DFT results

Q: What does HSE give for Lu2N (R-3m, no. 166)?
A: The volume per atom is 18.8 Å³ per atom.

Q: What does HSE give for Ag2B2TeS2Se (C2, no. 5) (biaxial ε∥ = +2.4%, (001) plane)?
A: The calculated bandgap energy is 2.06 eV.

Q: What does WC give for InO (I4/mmm)?
A: The calculated minimum direct band gap is 0.469 eV.

Task: estimate the optPBE-vdW result for HfTaN2 (P6_3/mmc, no. 194) (remark: doubtful).
Answer: DOS within ~0.2 eV of EF 0.466 states/eV per atom

Task: estimate the HSE result for RbGe (rubidium germanide) (P-62m, no. 189).
Answer: calculated minimum direct band gap 1.682 eV

Q: What does GGA-PBEsol give for Ta3VC2Si2 (Pm, no. 6)?
A: The volume per atom is 13.0 Å³ per atom.

Q: What does r²SCAN give for BeAu2SiS4 (I-4)?
A: The E_form is -0.48 eV/atom.

Task: estimate the r²SCAN result for BaAu2P2 (I4/mmm, no. 139).
Answer: lowest zone-centre optic mode frequency (negative when imaginary) -92.41 1/cm

Q: What does MS-B86bl give for VRh (Pm-3m, no. 221)?
A: The magnetic moment per atom is 0.96 Bohr magnetons per atom.

Q: What does r²SCAN give for Mn5FeAl3 (Fmm2, no. 42) (remark: doubtful: a missing or small moment may come from starting with too little spin, or none)?
A: The E_form is 0.03 eV/atom.

Q: What does GGA-PBEsol give for MgZnGe2O6 (R3)?
A: The E_form is -1.98 eV/atom.

Q: What does Stillinger-Weber (force field) give for Zn3CdSSe2Te (P1) (+1.6% uniaxial strain along [001])?
A: The volume per atom is 24.8 Å³ per atom.

Task: estimate the HSE result for Al3PSb2 (P3m1, no. 156) (external pressure of 3 GPa).
Answer: calculated bandgap energy 1.11 eV

Q: What does r²SCAN give for LaY2Rh3C6 (C2)?
A: The E_form is -0.48 eV/atom.

Q: What does r²SCAN+rVV10 give for Zr2TiSe6 (C2/m, no. 12)?
A: The lowest zone-centre optic mode frequency (negative when imaginary) is 29.68 1/cm.

Task: estimate the WC result for zinc-blende gallium antimonide (external pressure of 1.5 GPa) (remark: doubtful: the gap is so narrow that the bands may be crossed or inverted).
Answer: calculated bandgap energy 0.07 eV
Measurements on GaSb (F-43m) at ambient pressure find a band gap of 0.67 eV.